Calculated properties

crystal, space group, system, functional, average volume per atom [Å³/atom], experiment
ZnGeO2, "P4/nmm, tetragonal", -, LDA, 13, -
CsCl-type TiFe, -, +2.4% biaxial strain in the (001) plane, PET-OMat-S (machine-learned potential), 13, unstrained TiFe (Pm-3m): volume 13.18 Å³/atom (diffraction)
YScCo2Ga10, "Pmmm, orthorhombic", -, optB88-vdW, 17, -
CdZnSeTe, P3m1, -, PET-OMAD-S (machine-learned potential), 28, -
Al2InGa3N6, "P31m, trigonal", -, PET-OMat-S (machine-learned potential), 12, -
Zr3TiO6Se2, "Pm, monoclinic", at 3 GPa, LDA, 14, -
WMoSi4, "P2, monoclinic", +4.5% uniaxial strain along [100], PBEsol, 14, -
Sc2InN3, "P-3m1, trigonal", +1.2% biaxial strain in the (0001) plane, PET-MAD-S 1.6 (machine-learned potential), 12, -
W3MoGe2Si6, "C2/m, monoclinic", -2% biaxial strain in the (100) plane, r2SCAN, 13, -
hcp Zr, -, -, LDA, 22, volume 23.28 Å³/atom (diffraction)
Cd8S7Se, P3m1, -, MACE-MPA-0 (machine-learned potential), 27, -
Ba2N, R-3m, at 1 GPa, PBE, 34, "Ba2N (R-3m) at ambient pressure: volume 35.03 Å³/atom (293 K, diffraction)"
HfZrO4, "I41/a, tetragonal", -, PBEsol, 11, -
alpha-SnO, P4/nmm, +1% biaxial strain in the (001) plane, rVV10, 19, unstrained SnO (P4/nmm): volume 17.46 Å³/atom (diffraction)
SiSn, "Cm, monoclinic", +3% biaxial strain in the (001) plane, PBEsol, 22, -
AlB4P5, "Cm, monoclinic", -, GFN1-xTB (tight binding), 14, -
AgCu3O2, Cmce, +2% uniaxial strain along [100], CHGNet 0.3.0 (machine-learned potential), 14, -
ScInGa2O6, "R3, rhombohedral", +1.5% biaxial strain in the (0001) plane, PBEsol, 11, -
Si2CGe, "I-42d, tetragonal", -0.75% biaxial strain in the (100) plane, PBEsol, 15, -
In2GaSb2As, "P3m1, trigonal", -, PBEsol, 31, -
RbCuTiN2, "P-4m2, tetragonal", -, MACE-MPA-0 (machine-learned potential), 17, -
hexagonal InGaO3, "P63/mmc, hexagonal", -, r2SCAN, 12, volume 11.42 Å³/atom (diffraction)
Ni2BiGaO5, "Cmcm, orthorhombic", -, PBE+U, 13, -
PbGeSi14, "P-42m, tetragonal", +0.8% uniaxial strain along [001], PET-MAD-S 1.6 (machine-learned potential), 21, -
ZrN, "P63/mmc, hexagonal", -1.5% biaxial strain in the (11-20) plane, r2SCAN, 12, unstrained ZrN (Fm-3m): volume 11.99 Å³/atom (diffraction)
Pt2CuAl6, "I4/mmm, tetragonal", +1.5% biaxial strain in the (001) plane, PBE, 17, -
Cd4S3Se, "P3m1, trigonal", at 8 GPa, Stillinger-Weber (force field), 23, -
W6AlSiC4, "P-6m2, hexagonal", -, PBEsol, 12, -
Al4P3As, Amm2, +2.4% uniaxial strain along [010], r2SCAN, 21, -
rutile GeO2, P42/mnm, -, r2SCAN, 9, volume 9.20 Å³/atom (diffraction)
InGa2AlSb2As2, "Cm, monoclinic", -, PBE, 28, -
HfTiGeSi3, "C2, monoclinic", +1.2% biaxial strain in the (001) plane, PBE, 16, -